DFT results

We ran DFT-PBEsol on Sn5S2Te3 (I4/mmm) and found that its density is 6.112 g/cm^3, its average distance from each atom to its closest neighbor is 2.906 Å, its cell parameter a is 4.326 Å, its c-axis lattice parameter is 30.22 Å and its average Sn-site bond length (6 nearest neighbors) is 3.048 Å.
When WZ gallium monoarsenide (in the AlAs lattice) is calculated with GFN1-xTB (tight binding) (remark: without LO-TO splitting), the highest phonon wavenumber at q = 0 (without LO–TO splitting) is 265 cm^-1. Measurements on GaAs (P63mc) find a highest zone-centre phonon of 267 cm⁻¹ (nanostructure, Raman scattering at room temperature).
We ran DFT-PBEsol on rhombohedral SrTi₂B₂O₇ (R32, No. 155) (+1.5% axial strain in the [112̄0] direction) and found that its highest spin magnetic moment among all atomic sites is 0.872 μB, its strain energy per atom is 0.739 meV/atom and its uniaxial stress σ (positive in tension) is 1.033 GPa.
We ran DFT-r2SCAN on orthorhombic CdSnO₂ (Imma, No. 74) (remark: doubtful: it includes the strain energy of another functional's geometry) and found that its formation energy from the elements is -1.17 eV/atom.
We ran DFT-PBEsol on elpasolite dicesium sodium yttrium hexachloride and found that its atomic volume is 30.2 Å^3/atom. Measurements on it find a volume of 30.97 Å³/atom (diffraction).
We ran DFT-PBE on tetragonal TiNbC₂ (P4/mmm, No. 123) and found that its cell parameter a is 3.122 Å, its c-axis lattice parameter is 4.408 Å, its density is 6.369 g/cm^3 and its average distance from each atom to its closest neighbor is 2.204 Å.
We ran DFT-PBEsol on cubic cobalt metal (Im3̄m, No. 229) and found that its density of states N(E) averaged over approximately E_F ± 0.2 eV is 1.497 states/eV per atom, its average band velocity magnitude at E_F is 3.142 10⁵ m/s, its electron spin polarization in an energy window around E_F is -80.92 % and its highest spin magnetic moment among all atomic sites is 1.731 μB. When Co (Im-3m) is measured, the ordered moment is 1.7 μB (film, for Co).
When SnGeSi2O8 (Imm2) (+1.5% uniaxial strain along [010]) is calculated with rSCAN, the electron effective mass m* is 0.32 m_0.
When monoclinic Bi₂TaSbO₈ (Cm, No. 8) (-0.75% isotropic strain within the (010) plane) is calculated with DFT-PBEsol, the maximum first-shell O–neighbour separation r_max is 2.414 Å and the perpendicular strain ε_⊥ along the (010) normal is 0.202 %.
We ran DFT-r2SCAN on cubic CsRbO (F4̄3m, No. 216) and found that its min. optical phonon freq. at Γ (imag. as negative) is 100.2 cm^-1.
When orthorhombic TiPtSi₂ (Pmn2₁, No. 31) is calculated with DFT-r2SCAN, the density of states N(E) averaged over approximately E_F ± 0.2 eV is 0.396 states/eV per atom.
When trigonal NiZnSn₂ (P3̄m1, No. 164) (-3% equibiaxial strain in (0001), other strain components zero) is calculated with DFT-PBE, the min. optical phonon freq. at Γ (imag. as negative) is 130.8 cm^-1.
We ran DFT-PBEsol on monoclinic Cu₇Zn (P2/m, No. 10) (-3% axial strain in the [100] direction) and found that its calculated VBM–CBM gap is 0.00 eV.
When trigonal Pb₂SnI₆ (P3m1, No. 156) (+1.5% isotropic strain within the (0001) plane) is calculated with MS2, the electron effective mass m* is 0.42 m_0.
When tetragonal Mn₂FeZnC (P4/mmm, No. 123) is calculated with MACE-MPA-0 (machine-learned potential), the shear modulus (VRH average) is 88.43 GPa, the Hill-averaged Young's modulus is 223.7 GPa, the C11 is 277.7 GPa, the C12 is 67.48 GPa, the C13 is 98.73 GPa and the C33 is 360.9 GPa.
When WC-type molybdenum mononitride (P6̄m2, No. 187) is calculated with vdW-DF-cx (remark: without LO-TO splitting), the highest phonon wavenumber at q = 0 (without LO–TO splitting) is 510 cm^-1.